PBE+D3(BJ) gives LiBaBi (P-62m) a cell volume per atom of 32.5 Å³/atom.
PET-OMat-S (machine-learned potential) predicts that lepidocrocite (HFeO2) (Cmcm) (remark: not the ground state; doubtful: the cell's symmetry or starting geometry may have kept it from a lower structure) has a cell volume per atom of 9.1 Å³/atom. Experiment gives it a volume of 9.26 Å³/atom (diffraction).
r²SCAN gives Cs2PdI6 (I4/mmm) (remark: doubtful) a directional harmonic mean hole mass ⟨1/mh*⟩⁻¹ of 0.996 m₀.
LDA+U predicts that thiospinel manganese thiochromite (remark: not the ground state) has a cell volume per atom of 18.1 Å³/atom. Experimentally, MnCr2S4 (Fd-3m) has a volume of 18.45 Å³/atom (diffraction).
PBE predicts that aluminium diboride (P6/mmm) (remark: without LO-TO splitting) has an ω_max(Γ) of 974 cm⁻¹. Experiment gives AlB2 (P6/mmm) a highest zone-centre phonon of 980 cm⁻¹ (hexagonal AlB2-type, Raman scattering).
PET-OMat-S (machine-learned potential) gives trigonal tellurium (P3221) (remark: without LO-TO splitting) an ω_max(Γ) of 134 cm⁻¹. Measurements on it find a highest zone-centre phonon of 141.1 cm⁻¹ (hexagonal (trigonal) tellurium, Raman).
r²SCAN predicts that NiAg (R-3m) (on the lattice of NiCu) has a total magnetic moment per atom of 0.07 Bohr magnetons per atom.
MACE-MPA-0 (machine-learned potential) predicts that ordered Hf0.25Zr0.75S2 (R-3m) has a cell volume per atom of 18.5 Å³/atom.
PBE+SOC predicts that Li2AsPS6 (Cm) (+1% (100) biaxial strain) has a directional harmonic mean hole mass ⟨1/mh*⟩⁻¹ of 1.123 m₀.
CHGNet 0.3.0 (machine-learned potential) gives chalcopyrite silver gallium disulfide (I-42d) (remark: without LO-TO splitting) an ω_max(Γ) of 272 cm⁻¹. Experiment gives it a highest zone-centre phonon of 368 cm⁻¹ (a transverse E mode).
HSE06@PBE gives ordered Si0.5Ge0.5 (Cm) (-2% (010) biaxial strain) a calculated band gap Eg of 0.72 eV. Experiment gives Si0.5Ge0.5 (alloy, amorphous) an optical gap of 1.45 eV (film, hydrogenated a-Si,Ge:H, about 50 at.% Ge, glow discharge, Tauc plot).
PBEsol predicts that trimanganese silicide (Pm-3m) (remark: without LO-TO splitting) has an ω_max(Γ) of 376 cm⁻¹.
PBE predicts that Li2TaNbO6 (R-3) (+3% strain along the [11-20] axis, no transverse cell relaxation) has a calculated minimum direct band gap of 2.829 eV.
r²SCAN predicts that AlGaB4N6 (Pm) (-3% (001) biaxial strain) has a lattice parameter along the a axis of 4.639 Å, a b-axis lattice constant of 2.682 Å, a lattice constant c of 6.885 Å, a crystallographic density Dx of 4.341 g/cm^3, a mean nearest-neighbor separation of 1.584 Å and a distance from nitrogen to the closest atom in its first coordination shell of 1.502 Å.
GFN1-xTB (tight binding) predicts that wurtzite aluminium arsenide (under uniaxial strain of -2.4% in the [11-20] direction) has a cell volume per atom of 21.5 Å³/atom. Experiment gives unstrained AlAs (F-43m) a volume of 22.67 Å³/atom (diffraction).
PBE gives δ3-molybdenum mononitride a lattice parameter along the a axis of 5.743 Å, a lattice constant c of 5.659 Å, a crystallographic density Dx of 9.036 g/cm^3 and a mean nearest-neighbor separation of 2.146 Å. In the lab, it shows a = 5.725, c = 5.608 Å (hexagonal, superstructure cell with doubled axes). In the lab, MoN (hexagonal) shows a density of 9.18 g/cm³ (theoretical density).
PBE gives Hf5Zr2N7 (C2/m) (+1% (010) biaxial strain) a lattice parameter along the a axis of 14.19 Å, a b-axis lattice constant of 3.201 Å, a lattice constant c of 7.977 Å, a crystallographic density Dx of 11.59 g/cm^3, a mean nearest-neighbor separation of 2.271 Å and a distance from hafnium to the closest atom in its first coordination shell of 2.251 Å.
PBEsol predicts that GaAlPAs (P3m1) (+1% (0001) biaxial strain) has an electron band mass of 0.15 m₀.
PBEsol gives TiSiC2 (P3m1) ((0001) biaxial strain, ε∥ = +2%, ε⊥ = 0) a static εr of 19.8.
SCAN predicts that PdNi (P-6m2) (+1.5% biaxial strain in the (10-10) plane) has a D(E) averaged from about 0.2 eV below to about 0.2 eV above EF of 1.976 states/eV per atom, a mean Fermi velocity ⟨vF⟩ of 2.050 10⁵ m/s, a spin polarization near the Fermi level of -86.15 % and a maximum local spin moment of 0.953 Bohr magnetons.
r²SCAN gives ZrTi2W3N6 (P3m1) a crystallographic density Dx of 11.05 g/cm^3, a mean nearest-neighbor separation of 2.169 Å, a lattice parameter along the a axis of 2.896 Å, a lattice constant c of 17.02 Å and an average distance from the Zr site to its 6 nearest neighbors of 2.315 Å.
PBEsol predicts that Cu2FCl (P4/mmm) (4 GPa) has a ΔV/V0 of -4.179 %.
PBE gives KLaSn2O6 (P4/mmm) an electron band mass of 0.19 m₀.
PBEsol gives rock salt lead monotelluride a Voigt–Reuss–Hill shear modulus of 27.57 GPa, a Hill-averaged Young's modulus of 68.74 GPa, a c11 of 126.9 GPa, a c12 of 4.34 GPa and a c44 of 15.08 GPa. When it is measured, the shear modulus is 21.1 GPa (rock salt, ultrasonic sound velocity), the Young's modulus is 56.9 GPa, the C11 is 107.2 GPa (single crystal, 298 K, adiabatic), the C12 is 7 GPa (single crystal, 300 K) and the C44 is 13.44 GPa (303.2 K, measured by Houston et al.).
rev-vdW-DF2 gives InB5N4P2 (Cm) a cell volume per atom of 12.2 Å³/atom.
PET-OMat-S (machine-learned potential) gives PdIrSi (P-62m) a Voigt–Reuss–Hill shear modulus of 49.12 GPa, a Hill-averaged Young's modulus of 136.8 GPa, a c11 of 285.2 GPa, a c12 of 236.4 GPa, a c13 of 163.2 GPa and a c33 of 242.4 GPa.
r²SCAN gives TiCu (R-3m) (on the lattice of TiAl) a D(E) averaged from about 0.2 eV below to about 0.2 eV above EF of 1.514 states/eV per atom.
PBEsol predicts that Sc2InAl3Mg3O12 (Cm) (+1.5% (001) biaxial strain) has an electron band mass of 0.40 m₀.
PBEsol predicts that Zn3SSe2 (P3m1) (+0.5% uniaxial strain along [1-100]) has a cell volume per atom of 21.4 Å³/atom.
PBE gives MnFe2Co8Ni (Cmm2) (-3.6% (001) biaxial strain) (remark: doubtful) a strain energy of 23.38 meV per atom.
PBE gives ordered Si1.5Ge1.5N4 (Pm) (-0.5% (001) biaxial strain) an electron band mass of 0.38 m₀.
PBE gives RuIr2TaO8 (Cmm2) a heat of formation of -1.35 eV/atom.